Simulation summary

Within r²SCAN-L, PbCuPd<sub>2</sub> [Pmmn] (remark: doubtful: it includes the strain energy of another functional's geometry) is found to have a formation energy per atom of -0.14 eV per atom. Measurements on unstrained MnN (theta-MnN, tetragonally distorted NaCl type, I4/mmm) find an ordered moment of 3.3 μB (for Mn, 300 K, neutron powder diffraction). MnN [I4/mmm] (+1% biaxial strain in the (100) plane) was studied in HSE06, where its density of states within about 0.4 eV of the Fermi energy equals 0.206 states/eV per atom and its largest atomic spin magnetic moment equals 3.600 Bohr magnetons. KGaBr6 [P1] (-2% uniaxial strain along [001]) was studied in r2SCAN (remark: doubtful), where its hole effective mass (harmonic mean over directions) equals 2.754 mₑ. InAl3PBi3 [Pmm2] was studied in HSE06, where its calculated E<sub>gap</sub> equals 0.00 eV. Within MS-B86bl, AlTaGe [I4mm] is found to have a formation energy per atom of -0.13 eV per atom. Pb<sub>4</sub>GeSe<sub>3</sub>Te<sub>2</sub> [R-3m] (at the lattice parameters of Pb<sub>4</sub>SnSe<sub>3</sub>Te<sub>2</sub>) was studied in r2SCAN, where its electron effective mass equals 0.18 mₑ. Within LAK, Au<sub>5</sub>Ta [P4/mmm] (uniaxial strain ∥ [100]: +1.5%) is found to have a density of states within about 0.2 eV of the Fermi energy of 0.398 states/eV per atom. Within TASK, MgPt5Sn [P4/mmm] is found to have a reflectance at 589 nm of 61.43 %, a n at 589 nm of 3.019, an optical extinction coefficient at a wavelength of 589 nm of 3.893, a n at 193 nm of 1.323 and an optical extinction coefficient at a wavelength of 193 nm of 1.665. Within PBEsol, HfSnPt2S8 [C2/m] is found to have a relative energy taking the C2/m atomic ordering with 67% unlike-species pairs as zero of 0.099 meV per atom. Within GW (G₀W₀@r²SCAN), SnZrPb<sub>2</sub>O<sub>6</sub> [Pmm2] ((001)-plane biaxial strain: +2%, cell clamped out of plane) is found to have a calculated E<sub>gap</sub> of 3.45 eV. Hf3TiSe8 [R-3m] (on the lattice of Hf3TiS8) was studied in rSCAN, where its density of states within about 0.4 eV of the Fermi energy equals 0.144 states/eV per atom. In the lab, unstrained Rh (Fm-3m) shows a volume of 13.75 Å³/atom (diffraction). Within TM, rhodium (Rh) (uniaxial strain ∥ [111]: -1.2%) is found to have an average volume per atom of 13.6 A^3/atom. Within WC, IrMnMoGe [F-43m] (uniaxial strain ∥ [001]: +2%) (remark: doubtful) is found to have a net magnetization of 0.53 Bohr magnetons per atom. Within PET-OMat-S (machine-learned potential), In<sub>2</sub>Al<sub>6</sub>As<sub>7</sub>Bi [P3m1] is found to have a bulk elastic modulus of 57 GPa. PtCo3Al4 [P4/mmm] was studied in PBEsol, where its average volume per atom equals 12.0 A^3/atom. Within TM, Ga<sub>5</sub>NiU [P4/mmm] (remark: not the ground state) is found to have a density of states within about 0.2 eV of the Fermi energy of 0.720 states/eV per atom and an electron spin polarization in an energy window around E<sub>F</sub> of 34.98 %. Within PBEsol, RhC6N6H3 [P-31m] is found to have a calculated minimum direct band gap of 5.440 eV. Within r2SCAN, AlB2-type hafnium diboride [P6/mmm] (+3% [1-100] uniaxial strain, lateral dimensions fixed) is found to have a nearest-neighbor distance averaged over all atoms of 2.053 Å, a min. B–1NN distance of 1.818 Å and a distance from B to its farthest first-shell neighbor of 1.872 Å. PdPt<sub>4</sub>FeP [P4/mmm] was studied in SevenNet-0 (machine-learned potential), where its bulk elastic modulus equals 201 GPa. Ga<sub>6</sub>Ni<sub>2</sub>Co<sub>3</sub>Rh [I4/mmm] was studied in MACE-MPA-0 (machine-learned potential), where its formation energy per atom equals -0.36 eV per atom. Sc2InB2N5 [P-1] was studied in SevenNet-l3i5+D3(BJ) (machine-learned potential), where its formation energy per atom equals -0.97 eV per atom. Ti9Al3CN2 [P-3m1] was studied in optPBE-vdW, where its density of states within about 0.4 eV of the Fermi energy equals 0.937 states/eV per atom. ilmenite-type zinc metatitanate was studied in r2SCAN, where its hole effective mass (harmonic mean over directions) equals 1.438 mₑ. Within GLLB-SC, Sn<sub>3</sub>S<sub>2</sub>Se<sub>4</sub> [P3m1] is found to have a hole effective mass (harmonic mean over directions) of 0.626 mₑ.